formula; symmetry; experiment; theory; atomic volume [Å^3/atom]
Pd14AuGe; Amm2; -; r²SCAN; 15.1
Li2RuO3; C2/c; -; r²SCAN; 8.7
Sc5In2; R-3m; -; r²SCAN; 23.2
Ba3Ag4In7; C2/m; -; r²SCAN; 27.3
CaMnCoP2; I-4m2; -; r²SCAN; 16.1
La4Mg3Ge; P4/mmm; -; r²SCAN; 30.1
Sc2PdGa; P4/mmm; -; r²SCAN; 18.3
TiIr; Cmcm; TiIr (P4/mmm): volume = 14.74 Å³/atom (diffraction); r²SCAN; 15.3
PoBr; C2/m; -; r2SCAN+rVV10; 34.6
RbLiBa2I6; R3; -; r2SCAN+rVV10; 47.0
Cs2B2S3O13; P2_1/c; -; r²SCAN; 15.1
LiNb2B6; P6/mmm; -; r²SCAN; 8.9
LaPt3Ge2; C2/m; -; r²SCAN; 18.6
Ba3Te2S; Immm; -; r2SCAN+rVV10; 39.5
Zr2O; P4_2/mnm; -; r²SCAN; 16.0
Ca2Mg3Cu2; C2/m; -; r²SCAN; 22.8
Ca2Pd3CuSn4; P-4m2; -; r²SCAN; 22.1
NaBiGeS3; P2_1/m; -; r2SCAN+rVV10; 25.2
Pd4Cu5Al; P-1; -; r²SCAN; 13.1
MnMo2O8; P-1; -; r2SCAN+U+rVV10; 12.6
Fe3Pd4Cu; P4/mmm; -; r²SCAN; 13.6
Pt2SnSb3; Pm; -; r²SCAN; 23.7
Mo5Cr3; Cmmm; -; r²SCAN; 14.2
Ba2Pt4Sn3As; P-4m2; -; r²SCAN; 23.6